DFT results

| Formula | Functional | Cell volume per atom [Å3/atom] | measured |
|---|---|---|---|
| CuAu-type silver indium disulfide | r2SCAN meta-GGA | 24.5 | AgInS2 (R-3m): volume 19.76 Å³/atom (diffraction) |